First-principles data

Formula	Space group	Case	measured	Method	Remark	Result
Rh9Mo	P-6m2	-	-	GGA-PBEsol	-	V/N 13.7 Å³/atom
Sn4SeTe3	P4/mmm	-	-	GGA-PBE	-	V/N 31.5 Å³/atom
TiO2(B)	C2/m	-1.2% biaxial strain in the (010) plane	unstrained TiO2 (P42/mnm): volume = 10.41 Å³/atom (diffraction)	optB88-vdW	-	V/N 11.9 Å³/atom
FeRuTi2O6	R3	-2.25% axial strain along [11-20] at fixed cross-section	-	PET-MAD-S 1.6 (machine-learned potential)	-	total energy per atom referenced to zero strain 5.054 meV atom⁻¹; uniaxial normal stress (compression negative) -7.491 GPa
WSSe	-	2D sheet	-	HSEsol	-	computed smallest valence-to-conduction band gap at the same k-point 2.223 eV
Pb2Hg2SeTe3	Cm	+1.2% uniaxial strain along [010]	-	SevenNet-0 (machine-learned potential)	-	V/N 35.9 Å³/atom
PbSc2Te4	Pnma	-	-	r²SCAN	-	harmonic average of the effective mass of holes over crystal directions 0.394 m₀
Au3In3N2Sb2	P4mm	-	-	RPBE	-	density of states within about 0.2 eV of the Fermi energy 0.462 states/eV per atom
InGaO3	Cm	-1.5% biaxial strain in the (100) plane	-	GGA-PBE	-	total energy per atom referenced to zero strain 3.059 meV atom⁻¹; avg. in-plane stress (+ = tension) -2.542 GPa
Al2B3N5	Cm	biaxial ε_∥ = -1.5%, (001) plane	-	GGA-PBE	-	unit cell dimension a 5.693 Å; length of lattice vector b 2.631 Å; unit cell dimension c 11.65 Å; crystallographic density D_x 2.977 g/cm³; average nearest-neighbor distance ⟨d_NN⟩ 1.556 Å; shortest N nearest-neighbour distance 1.477 Å
ordered NbAs0.25P0.75	Pmm2	-0.75% uniaxial strain parallel to [010]	-	GGA-PBEsol	-	longest P–X distance (X = first-shell neighbor) 2.534 Å; average lateral strain 0.258 %
cubic perovskite SrNbO3	Pm-3m	-0.5% biaxial strain in the (001) plane	-	GGA-PBE	-	total energy per atom referenced to zero strain 0.834 meV atom⁻¹; avg. in-plane stress (+ = tension) -1.826 GPa
ordered Sn0.75Ge0.25Se2	P2/m	+1% uniaxial strain parallel to [100]	-	HSE06@PBE	doubtful: the step to a band edge, which was taken from another method's bands, may not hold here	computed band gap E_g 0.55 eV
In5NP2As2	R3m	-	-	PET-OMAD-S (machine-learned potential)	-	c44 23.93 GPa
GaAlO3	R32	-	-	GGA-PBEsol	-	V/N 9.2 Å³/atom
ordered Si1.5Ge0.5C	Cc	-	-	PW91	-	computed band gap E_g 0.20 eV
MoW2O9	Cmmm	+1% uniaxial strain parallel to [100]	-	GGA-PBE	doubtful: the gap is so narrow that the bands may be inverted	CBM effective mass 0.23 m₀
ordered WS0.5Se1.5	P-3m1	-	-	GFN1-xTB (tight binding)	-	CBM effective mass 0.74 m₀
vanadium monoselenide (VSe)	Cmcm	biaxial ε_∥ = +3%, (001) plane	-	GGA-PBEsol	-	longest Se–X distance (X = first-shell neighbor) 2.594 Å; out-of-plane strain ε_⊥ for the (001) orientation -3.400 %
CoNiCuAl	I-4m2	-	-	PW91	-	density of states within about 0.2 eV of the Fermi energy 1.190 states/eV per atom; average Fermi velocity 1.862 10⁵ m/s; spin polarisation near the Fermi level -63.00 %; maximum local spin moment 0.706 μ_B
InAlN2	Cm	-	-	PBE+D3	-	CBM effective mass 0.18 m₀
Cd3AgAu3Co	P4mm	-	-	PET-OMat-S (machine-learned potential)	-	VRH shear modulus G 24.58 GPa; VRH Young's modulus 67.98 GPa; c11 118.7 GPa; c12 80.84 GPa; c13 88.71 GPa; c33 118.6 GPa
Be3BaO4	P-62c	-	-	GGA-PBE	-	crystallographic density D_x 4.270 g/cm³; average nearest-neighbor distance ⟨d_NN⟩ 1.744 Å; unit cell dimension a 4.694 Å; unit cell dimension c 9.310 Å; Ba-site bond length averaged over the 17 nearest neighbours 2.943 Å
MnNb	R-3m	[1-100], [0001] shear strain component = +4.5%	-	PET-MAD-S 1.6 (machine-learned potential)	-	total energy per atom referenced to zero strain 3.593 meV atom⁻¹; τ 1.532 GPa
ordered NbMoSe1.5Te2.5	P3m1	-	-	GGA-PBE	doubtful	density of states within about 0.4 eV of the Fermi energy 0.475 states/eV per atom
SnTl2F6	P-3m1	-	-	CHGNet 0.3.0 (machine-learned potential)	-	c44 7.24 GPa; Poisson's ratio (Voigt–Reuss–Hill average) 0.334; polycrystalline longitudinal sound velocity 2.182 km s⁻¹; transverse acoustic velocity v_T in polycrystalline form 1.091 km s⁻¹; Debye temperature derived from elastic moduli 137.3 K
Bi2Pd3S2	R-3m	[0001], [1-100] shear strain component = +3.6%	-	GGA-PBE	-	density of states within about 0.2 eV of the Fermi energy 0.446 states/eV per atom
Ca2PbSnF8	P4mm	-	-	GLLB-SC	-	harmonic average of the effective mass of holes over crystal directions 2.102 m₀
Ga3P2As	Cc	-	-	GGA-PBEsol	-	formation energy -0.37 eV atom⁻¹
SnPbK2Br6	P4/mmm	2 GPa	-	B3LYP	-	computed band gap E_g 1.41 eV
TiMo2N3	P-3m1	1.5 GPa	-	GGA-PBE	-	density of states within about 0.2 eV of the Fermi energy 0.492 states/eV per atom
ZnCaO2	R-3m	ordered R3m structure with 50% unlike-atom pairs	-	rigid-ion Morse (force field)	-	ΔE relative to the R-3m ordered structure (25% unlike pairs) 3.546 meV atom⁻¹